Calculated properties

Pt3S2Te2Se2, atomically thin sheet, biaxially strained in plane by +2%
functional: r2SCAN
mean distance to the nearest neighbour: 2.493 Å
height between the outermost atoms: 3.200 Å
shortest distance from Pt to its first shell of neighbours: 2.406 Å
longest distance from Pt to its first shell of neighbours: 2.698 Å

Cu4Si (I4/m)
functional: PBEsol
formation energy: -0.09 eV per atom

La2V2B3 (C2/m)
functional: r2SCAN
density: 5.311 g/cm³
mean distance to the nearest neighbour: 2.249 Å
lattice constant a: 11.21 Å
lattice constant b: 4.014 Å
lattice constant c: 5.953 Å
β of the conventional cell: 105.9 °

Yb2Eu2Bi2O (I4/mmm), +4.5% biaxial strain in (001), no Poisson relaxation
functional: r2SCAN
remark: doubtful: the average over energy may be far from the value at the Fermi level itself, and can even change the other way
density of states within about 0.2 eV of the Fermi level: 0.817 states/eV per atom

ordered Cs0.5Rb0.5BrF2 (R-3m)
functional: PBEsol
formation energy: -1.81 eV per atom

RbKSrCr2O8 (R3m), +4.5% isotropic strain within the (0001) plane
functional: HSE06
computed band gap: 4.49 eV

MgSc2Se2Te2 (C2)
functional: r2SCAN
formation energy: -1.35 eV per atom

Pb3SnMgTe5 (R3m), -2% uniaxial strain along [11-20]
functional: vdW-DF2
hole mass (harmonic mean over directions): 0.146 m_e

VAu2 (Cmcm), -1% isotropic strain within the (001) plane
functional: PET-OMat-S (machine-learned potential)
remark: doubtful
energy relative to the unstrained cell: 3.084 meV/atom
mean in-plane stress, positive in tension: -3.064 GPa

C32H16O6 (P21/c), at 2 GPa
functional: r²SCAN+D3(BJ)
volume: 9.0 Å³ per atom
lab value: C32H16O6 (P21/c) at ambient pressure: volume = 10.56 Å³/atom (diffraction)

ZrNbSi2Bi2 (P4mm), -1.2% uniaxial strain along [001]
functional: r2SCAN
volume: 20.4 Å³ per atom

Ta3NbCo8Ga4 (Pm-3m), no spin
functional: LDA
remark: doubtful: it includes the strain energy of another functional's geometry
energy relative to the ferromagnetic start: 7.46 meV per Co atom

BaCu2S2 (I4/mmm), +1.5% axial strain in the [110] direction
functional: r2SCAN
volume: 19.2 Å³ per atom
lab value: unstrained BaCu2S2 (Pnma): volume = 19.67 Å³/atom (diffraction)

HfTe5 (hafnium pentatelluride) (Cmcm), -3% axial strain in the [100] direction
functional: r²SCAN+D3(BJ)
energy relative to the unstrained cell: 6.622 meV/atom
uniaxial stress, positive in tension: -2.439 GPa

C23H11F5Te2S2 (P-1)
functional: LDA
remark: doubtful
hole mass (harmonic mean over directions): 2.972 m_e

In2B2NAs3 (Amm2)
functional: optB88-vdW
volume: 18.8 Å³ per atom

LiLa2NbO6 (P21/c)
functional: SevenNet-0 (machine-learned potential)
volume: 13.3 Å³ per atom

Tl2GaAl2N5 (I-4m2)
functional: HSE06
computed band gap: 0.70 eV

WMnFeGa (P4_222), under 5 GPa
functional: r2SCAN
change in volume: -1.875 %

Hf2N (dihafnium nitride) (I4_1/amd)
functional: r2SCAN
formation energy: -1.39 eV per atom

IrRh2Pt12 (I4/m), under 5 GPa
functional: AM05
reflectance at 589 nm: 78.27 %
refractive index at 589 nm: 2.060
extinction coefficient at 589 nm: 5.344
refractive index at 193 nm: 1.218
extinction coefficient at 193 nm: 1.319

C7H9NO2S (P1), +0.75% isotropic strain within the (100) plane
functional: r²SCAN+D3(BJ)
remark: doubtful
mean electron effective mass: 2.38 electron masses

GeO2 (germanium dioxide) (I4_1/amd)
functional: PBEsol
static dielectric constant: 11.7
lab value: GeO2 (P42/mnm): static permittivity = 14.5 (single crystal, in the basal plane, infrared reflectance)

K3SiH7 (P4/mbm)
functional: PBEsol
remark: doubtful
mean electron effective mass: 1.16 electron masses